rev-vdW-DF2 predicts that CdGeSb2Te5 (P3m1) (-0.75% biaxial strain in the (0001) plane) has a lattice constant a of 4.288 Å, a lattice constant c of 17.04 Å, a density of 6.527 g/cm³, a mean distance to the nearest neighbour of 3.007 Å, a shortest distance from Cd to its first shell of neighbours of 3.015 Å and a longest distance from Cd to its first shell of neighbours of 3.035 Å. LDA predicts that rhombohedral NbTi₃C₄ (No. 166) (biaxially strained by -2% in the (0001) plane) has a lattice constant a of 2.991 Å, a lattice constant c of 30.16 Å, a density of 6.064 g/cm³, a mean distance to the nearest neighbour of 2.129 Å, a shortest distance from Ti to its first shell of neighbours of 2.119 Å and a longest distance from Ti to its first shell of neighbours of 2.130 Å. PBEsol predicts that orthorhombic CdZn₂O₃ (No. 71) has a lattice constant a of 3.093 Å, a lattice constant b of 4.502 Å, a lattice constant c of 9.394 Å, a density of 7.392 g/cm³ and a mean distance to the nearest neighbour of 2.125 Å. PBE predicts that trigonal LiNiO₆I (No. 149) has a lattice constant a of 4.969 Å, a lattice constant c of 4.825 Å, a density of 4.644 g/cm³ and a mean distance to the nearest neighbour of 1.936 Å. PBE predicts that hexagonal K₆ZnTe₄ (No. 186) (biaxially strained by -2% in the (0001) plane) has a lattice constant a of 10.76 Å, a lattice constant c of 8.653 Å, a density of 3.100 g/cm³, a mean distance to the nearest neighbour of 3.159 Å, a shortest distance from Zn to its first shell of neighbours of 2.732 Å and a longest distance from Zn to its first shell of neighbours of 2.768 Å. PBEsol gives Fe4Co3Ni (Pmm2) (-1% biaxial strain in the (010) plane) a lattice constant a of 2.450 Å, a lattice constant b of 8.269 Å, a lattice constant c of 4.207 Å, a density of 8.938 g/cm³, a mean distance to the nearest neighbour of 2.427 Å and a shortest distance from Ni to its first shell of neighbours of 2.411 Å. PBE gives rhombohedral VWN₂ (No. 166) (under 5 GPa pressure) (remark: doubtful) a lattice constant a of 2.841 Å, a lattice constant c of 16.15 Å, a density of 11.60 g/cm³, a mean distance to the nearest neighbour of 2.099 Å, a shortest distance from N to its first shell of neighbours of 2.075 Å and a longest distance from N to its first shell of neighbours of 2.170 Å. PBEsol gives orthorhombic NbW₂Mo₂ (No. 42) (biaxially strained by +0.75% in the (001) plane) a lattice constant a of 3.186 Å, a lattice constant b of 4.510 Å, a lattice constant c of 22.26 Å, a density of 13.55 g/cm³, a mean distance to the nearest neighbour of 2.716 Å and a shortest distance from W to its first shell of neighbours of 2.701 Å. PBE gives monoclinic Sc₂AlGa₃N₆ (No. 8) (under 1.5 GPa pressure) a lattice constant a of 9.424 Å, a lattice constant b of 4.341 Å, a lattice constant c of 6.293 Å, a density of 5.381 g/cm³, a mean distance to the nearest neighbour of 2.008 Å and a shortest distance from N to its first shell of neighbours of 1.966 Å. PBEsol gives rhombohedral BeZnS₂ (No. 160) (biaxially strained by +1% in the (0001) plane) a lattice constant a of 3.642 Å, a lattice constant c of 17.66 Å, a density of 3.401 g/cm³, a mean distance to the nearest neighbour of 2.157 Å, a shortest distance from Zn to its first shell of neighbours of 2.278 Å and a longest distance from Zn to its first shell of neighbours of 2.307 Å. PBE+D3(BJ) predicts that CdI2-type hafnium disulphide has a lattice constant a of 3.598 Å, a lattice constant c of 5.755 Å, a density of 6.242 g/cm³, a mean distance to the nearest neighbour of 2.536 Å, a shortest distance from S to its first shell of neighbours of 2.536 Å and a longest distance from S to its first shell of neighbours of 2.536 Å. Experimentally, it has a = 3.635, c = 5.837 Å (octahedral coordination) and a density of 6.03 g/cm³ (hexagonal, theoretical density). PBEsol gives tetragonal ReMoO₆ (No. 123) a lattice constant a of 3.776 Å, a lattice constant c of 7.562 Å, a density of 5.825 g/cm³, a mean distance to the nearest neighbour of 1.879 Å, a shortest distance from Mo to its first shell of neighbours of 1.888 Å and a longest distance from Mo to its first shell of neighbours of 1.917 Å. LDA predicts that Ti2SeS (Pmm2) (+2.4% biaxial strain in the (010) plane) has a lattice constant a of 3.322 Å, a lattice constant b of 3.219 Å, a lattice constant c of 5.817 Å, a density of 5.520 g/cm³, a mean distance to the nearest neighbour of 2.498 Å and a shortest distance from S to its first shell of neighbours of 2.479 Å. PBEsol predicts that monoclinic LuScSi₂O₇ (No. 5) has a lattice constant a of 6.608 Å, a lattice constant b of 8.621 Å, a lattice constant c of 4.695 Å, a density of 4.928 g/cm³, a mean distance to the nearest neighbour of 1.723 Å and a β of the conventional cell of 102.0 °. PBEsol predicts that monoclinic Co₅Ni (No. 10) (biaxially strained by +0.75% in the (001) plane) has a lattice constant a of 4.284 Å, a lattice constant b of 2.460 Å, a lattice constant c of 5.971 Å, a density of 9.325 g/cm³, a mean distance to the nearest neighbour of 2.437 Å and a shortest distance from Co to its first shell of neighbours of 2.431 Å. PBEsol gives tetragonal hafnium silicon selenide (No. 129) (biaxially strained by +1% in the (001) plane) a lattice constant a of 3.623 Å, a lattice constant c of 8.132 Å, a density of 8.882 g/cm³, a mean distance to the nearest neighbour of 2.686 Å, a shortest distance from Se to its first shell of neighbours of 2.748 Å and a longest distance from Se to its first shell of neighbours of 3.215 Å. Measurements on unstrained HfSiSe (P4/nmm) find a = 3.63, c = 8.32 Å. Measurements on unstrained HfSiSe (tetragonal, P4/nmm) find a density of 8.65 g/cm³ (X-ray density).